Simulation summary

crystal	space group	system	method	remark	highest Γ-point phonon frequency [cm-1]	experiment
CuSb2Si	P4/mmm	-	DFT (PBE)	without LO-TO splitting	109	-
SnPb2S3	Immm	-	DFT (PBEsol)	without LO-TO splitting	209	-
Al4C2Sn	R3m	-	PET-OMat-S (machine-learned potential)	without LO-TO splitting	809	-
GdP2Pd2	I4/mmm	cell parameters taken from CaPd2P2	PET-OMat-S (machine-learned potential)	without LO-TO splitting	422	-
AlGaInP3	P3m1	-	MACE-MPA-0 (machine-learned potential)	without LO-TO splitting	425	-
AlAsGaSb	P3m1	+1.6% biaxial strain parallel to (0001)	PET-OMat-S (machine-learned potential)	without LO-TO splitting	297	-
Al3As2Sb	I-4m2	-	r2SCAN meta-GGA	without LO-TO splitting	375	-
BiLiO2	R-3m	-	DFT (PBE)	without LO-TO splitting	406	-
α-N4Si3	P31c	-1.5% (10-10) biaxial strain, out-of-plane dimension fixed	DFT (PBEsol)	without LO-TO splitting	1050	unstrained N4Si3 (P31c): highest zone-centre phonon 1034 cm⁻¹ (powder, Raman spectroscopy at room temperature)
antiperovskite ClNa3O	-	-	DFT (PBEsol)	without LO-TO splitting	409	-
CdI2-type Te2Ti	-	-	optB88-vdW	without LO-TO splitting	258	-
NbO6Pb2Ti	P4/mmm	-	SevenNet-l3i5 (machine-learned potential)	without LO-TO splitting	547	-
PbTe	-	freestanding sheet	GFN1-xTB (tight binding)	without LO-TO splitting	179	-
ordered NbSe0.5S0.5	P-6m2	-	PET-OMat-S (machine-learned potential)	without LO-TO splitting	304	-
ordered Ge0.75Si0.25O2	Cmmm	-	DFT (PBEsol)	without LO-TO splitting	845	-
ordered SbTe0.5Se0.5	P3m1	-	PBE+D3(BJ)	without LO-TO splitting	181	-